compound & symmetry & experiment & functional & highest spin moment of any atom [μB] \\
\hline
Ni & I4/mmm & Ni (Fm-3m): ordered moment = 0.62 μB (for Ni, neutron scattering) & PBE & 0.149 \\